Formula; Symmetry; System; Functional; Remark; Result; measured
rhombohedral Cu₃VSe₃Te; R3m, No. 160; -; DFT-PBEsol; -; "hole effective mass (harmonic mean over directions) 0.471 m0; shear modulus (VRH average) 23.41 GPa; VRH Young's modulus 58.90 GPa; elastic stiffness constant C11 68.21 GPa; elastic stiffness constant C12 23.24 GPa"; -
trigonal CaLu₂S₃; P3̄m1, No. 164; -; PET-OMat-S (machine-learned potential); -; enthalpy of formation -1.98 eV atom⁻¹; -
Li2BaTiO4; I-42m; -; TASK; -; hole effective mass (harmonic mean over directions) 1.370 m0; -
BeCd4Te5; I-4; at 2 GPa; DFT-r2SCAN; -; volume 30.9 Å3/atom; -
trigonal MgHg₅S₂Te₄; P3m1, No. 156; at 6 GPa; revM06; -; calculated energy gap 1.23 eV; -
MgPdTe; F-43m; -; DFT-HSE06; -; electronic density of states near the Fermi level (within about 0.2 eV) 0.025 states/eV per atom; -
HfTi2SiO8; Cmm2; at 4.5 GPa; DFT-HSE06; -; "maximum first-shell bond length around titanium 2.022 Å; volume strain εV -1.753 %"; -
In5Cl2Br3; C2/m; -; rVV10; doubtful: it includes the strain energy of another functional's geometry; enthalpy of formation -0.94 eV atom⁻¹; -
CaCo3B; Pm-3m; -; DFT-PBEsol; -; volume 12.0 Å3/atom; -
cubic LuNi₄Au; F4̄3m, No. 216; -; DFT-PBEsol; -; lowest optical-branch frequency at the BZ center (negative for an imaginary mode) 110.5 1/cm; -
monoclinic ordered SnPtS₂Te₁.₅Se₀.₅; Cm, No. 8; -; r2SCAN+D3(BJ); -; volume 25.1 Å3/atom; -
rhombohedral BeCdZn₂Se₄; R3m, No. 160; -; DFT-r2SCAN; -; average electron effective mass 0.14 m0; -
orthorhombic TaRh; Pnma, No. 62; -; DFT-r2SCAN; -; enthalpy of formation -0.47 eV atom⁻¹; -
trigonal LaAlWO₆; P312, No. 149; -; mBEEF; -; enthalpy of formation -3.09 eV atom⁻¹; -
rhombohedral GeSbS₃; R3̄, No. 148; -; r2SCAN+D3(BJ); -; average electron effective mass 0.22 m0; -
tetragonal LaZnSn₂; P4/nmm, No. 129; -; DFT-HSE06; -; volume 25.8 Å3/atom; -
orthorhombic PbPdPt₂O₆; Cmmm, No. 65; -; GAM; -; incompressibility 146 GPa; -
trigonal Ca₂In₂Se₅; P3̄m1, No. 164; -; PET-MAD-S 1.6+D3(BJ) (machine-learned potential); without LO-TO splitting; highest optical phonon frequency at Γ 290 1/cm; -
Fr2AgCl5; P4/mmm; -; DFT-HSE06; doubtful: it relaxed to a cell whose proportions differ from the given one's by over 8%; "calculated Eg^dir 0.686 eV; shear modulus (VRH average) 4.24 GPa; VRH Young's modulus 11.10 GPa; elastic stiffness constant C11 20.97 GPa; elastic stiffness constant C12 2.18 GPa; elastic stiffness constant C13 4.29 GPa"; -
rutile GeO2; P42/mnm; -2% uniaxial strain along [001]; SG4; -; volume 9.3 Å3/atom; unstrained GeO2 (P42/mnm): volume = 9.21 Å³/atom (diffraction)
BeMg3STe3; R3m; -; DFT-HSE06; -; enthalpy of formation -0.97 eV atom⁻¹; -
Ag2SrI4; C2/m; -; DFT-r2SCAN; -; volume 40.2 Å3/atom; -
LiCu6Ge; P-6m2; -; DFT-HSE06; doubtful: it includes the strain energy of another functional's geometry; enthalpy of formation -0.05 eV atom⁻¹; -
tetragonal PbSe; I4/mmm, No. 139; at 2 GPa; r2SCAN+rVV10; -; lowest optical-branch frequency at the BZ center (negative for an imaginary mode) 32.15 1/cm; -